{"formula": "cubic InN", "case": "at 4.5 GPa", "xc": "GFN1-xTB (tight binding)", "volume per atom [Å3/atom]": 17, "experiment": "InN (P63mc) at ambient pressure: volume = 15.39 Å³/atom (diffraction)"}
{"formula": "Cr3LiO8", "sg": "Pnnm", "case": "spins alternating (001) planes", "xc": "DFT-r2SCAN", "volume per atom [Å3/atom]": 12}
{"formula": "Ca4AsNbS8", "sg": "C2/m", "xc": "DFT-PBE", "volume per atom [Å3/atom]": 24}
{"formula": "MnN2O6", "sg": "Pa-3", "xc": "PET-OMat-S (machine-learned potential)", "volume per atom [Å3/atom]": 13, "experiment": "volume = 11.85 Å³/atom (diffraction)"}
{"formula": "stannite HgCu2GeS4", "sg": "I-42m", "case": "+2% biaxial strain in the (001) plane", "xc": "SevenNet-0 (machine-learned potential)", "volume per atom [Å3/atom]": 21, "experiment": "unstrained HgCu2GeS4 (I-42m): volume = 19.84 Å³/atom (diffraction)"}
{"formula": "NaTlF4", "sg": "R-3m", "xc": "DFT (LDA)", "volume per atom [Å3/atom]": 13}
{"formula": "Ta2LuYO8", "sg": "P2", "case": "+2.4% biaxial strain in the (010) plane", "xc": "MACE-MPA-0+D3(BJ) (machine-learned potential)", "volume per atom [Å3/atom]": 12}
{"formula": "AlLa3", "sg": "Pm-3m", "xc": "DFT (LDA)", "volume per atom [Å3/atom]": 28}
{"formula": "In2Sc4YN7", "sg": "Cm", "case": "+1.2% uniaxial strain along [010]", "xc": "DFT-PBEsol", "volume per atom [Å3/atom]": 12}
{"formula": "GeSc2TiO6", "sg": "R3", "xc": "PET-OMAD-S+D3(BJ) (machine-learned potential)", "volume per atom [Å3/atom]": 11}
{"formula": "Zn4Hg4S5Se3", "sg": "Cm", "xc": "WC", "volume per atom [Å3/atom]": 23}
{"formula": "TaYSe4", "sg": "Cmc21", "case": "at 1.5 GPa", "xc": "DFT-PBE", "volume per atom [Å3/atom]": 25}